Benchmark for rock-salt RbI (Fm-3m)

Cohesive energy. Calculations give 2.86 eV/atom with AFQMC, on the r2SCAN+rVV10 structure, 2.85 eV/atom with r2SCAN+rVV10, 2.73 eV/atom with r2SCAN meta-GGA, 2.85 eV/atom with diffusion Monte Carlo, on the r2SCAN+rVV10 structure and 2.56 eV/atom with DFT (PBE). In the lab it is 124.6 kcal/mol, or 2.702 eV per atom.

Thermal expansion at 300 K. Calculations give 43.88 10⁻⁶/K with PET-OMAD-S (machine-learned potential), 38.83 10⁻⁶/K with r2SCAN meta-GGA, 31.48 10⁻⁶/K with DFT-LDA, 41.64 10⁻⁶/K with DFT (PBEsol) and 46.29 10⁻⁶/K with DFT (PBE). Measurements give 42 10⁻⁶/K (300 K), 43 10⁻⁶/K (NaCl type), 39.5 10⁻⁶/K (300 K) and 39.7 10⁻⁶/K (NaCl structure, 298 K, X-ray camera).

Shear modulus. Calculations give 5.68 GPa with rev-vdW-DF2, 4.84 GPa with DFT (PBE), 5.09 GPa with PBE0, 5.64 GPa with optB86b-vdW, 4.9 GPa with B3LYP, 5.59 GPa with vdW-DF2, 5.1 GPa with HSE06 hybrid DFT, 4.1 GPa with revPBE, 5.87 GPa with HSE06+D3, 5.29 GPa with DFT (PBEsol), 5.52 GPa with r2SCAN meta-GGA, 5.41 GPa with MS2, 4.97 GPa with PET-OMAD-S (machine-learned potential) and 6.28 GPa with DFT-LDA. Experiment gives 5 GPa, 5.02 GPa (rock salt, 300 K, Hill average of measured single-crystal constants, ultrasonic pulse), 4.9 GPa (polycrystal, 298 K) and 5.03 GPa (NaCl structure, polycrystal, 298 K, Voigt-Reuss-Hill average of single-crystal constants, from single-crystal elastic constants).

Debye temperature. Calculations give 107 K with r2SCAN+rVV10, 113 K with r2SCAN meta-GGA, 109 K with HSE06 hybrid DFT, 109 K with PBE0, 106.3 K with DFT (PBE), 107 K with r2SCAN+D4, 95 K with revPBE+D3, 102 K with AM05, 109.8 K with DFT (PBEsol), 107 K with vdW-DF2, 113 K with r2SCANh, 118.5 K with DFT-LDA, 103 K with optB86b-vdW and 106.6 K with PET-OMAD-S (machine-learned potential). In the lab it is 115 K (NaCl type) and 103 K.

Electron mass. Calculations give 0.338 m_e with PBE+SOC, 0.381 m_e with GLLB-SC, 0.35 m_e with r2SCAN+rVV10, 0.3 m_e with DFT-LDA, 0.313 m_e with rev-vdW-DF2, 0.353 m_e with AM05, 0.348 m_e with r2SCAN meta-GGA, 0.326 m_e with DFT (PBEsol), 0.342 m_e with DFT (PBE), 0.386 m_e with RPBE, 0.335 m_e with PBE+D3(BJ) and 0.344 m_e with rSCAN. Experiment gives 0.72 m_e (polaron mass, low temperature, cyclotron resonance) and 0.365 mₑ (the bare band mass, the polaron's being 0.72).

Band gap. Calculations give 4.44 eV with r2SCAN meta-GGA, 4.84 eV with HSE06 hybrid DFT, 3.79 eV with DFT (PBEsol), 3.87 eV with PBE+D3(BJ), 5.92 eV with PBEsol-1/2, on the r2SCAN+rVV10 structure, 3.77 eV with DFT (PBE), 5.61 eV with PBE0@PBE, 5.87 eV with GW (G0W0@LDA), 3.74 eV with DFT-LDA, 6.51 eV with GW (G0W0@r2SCAN), 3.95 eV with vdW-DF-cx, 3.63 eV with BLYP, 3.54 eV with PBE+SOC and 8.14 eV with mTASK. Measurements give 5.7 eV (optical gap, lowest absorption peak), 6.1 eV (rocksalt) and 5.8 eV.

Static dielectric constant. Calculations give 6.2 with BLYP, 5.313 with DFT (PBEsol), 5.36 with PBE0, 4.6 with HSE06+D3, 4.77 with r2SCAN0, 5.38 with HSE06 hybrid DFT, 5.65 with B3LYP, 5.06 with PBE+D3, 4.911 with DFT-LDA, 4.832 with r2SCAN meta-GGA, 4.56 with r2SCAN and r2SCAN+rVV10, 4.52 with r2SCAN+rVV10, 5.732 with DFT (PBE) and 4.83 with r2SCANh. Experiment gives 4.9 (single crystal, 293 K, at 1 kHz), 5 (NaCl type), 4.81 (NaCl type) and 4.94 (298 K, at 5 kHz).

Melting point. Calculations give 811.8 K with r2SCAN meta-GGA. Measurements give 642 °C, or 915 K (phase diagram study) and 913 K (NaCl structure).

Grüneisen parameter at 300 K. Calculations give 1.517 with DFT-LDA, 1.625 with DFT (PBEsol), 1.665 with DFT (PBE), 1.588 with r2SCAN meta-GGA and 1.673 with PET-OMAD-S (machine-learned potential). Experiment gives 1.51 (NaCl structure, 298 K, thermodynamic), 1.5 (expansion) and 1.56 (NaCl structure, from thermal data).

LO phonon. Calculations give 88.9 cm⁻¹ with BLYP, 94.2 cm⁻¹ with DFT (PBE), 97 cm⁻¹ with HSE06 hybrid DFT, 101 cm⁻¹ with r2SCAN meta-GGA, 101 cm⁻¹ with r2SCANh, 105 cm⁻¹ with r2SCAN+D3, 97.1 cm⁻¹ with PBE0, 102 cm⁻¹ with r2SCAN0, 102 cm⁻¹ with HSEsol, 109 cm⁻¹ with DFT-LDA, 103 cm⁻¹ with r2SCAN+D4, 100 cm⁻¹ with DFT (PBEsol), 86.3 cm⁻¹ with RPBE and 102 cm⁻¹ with revPBE+D3. Measurements give 3.1513 THz, or 105.12 cm⁻¹.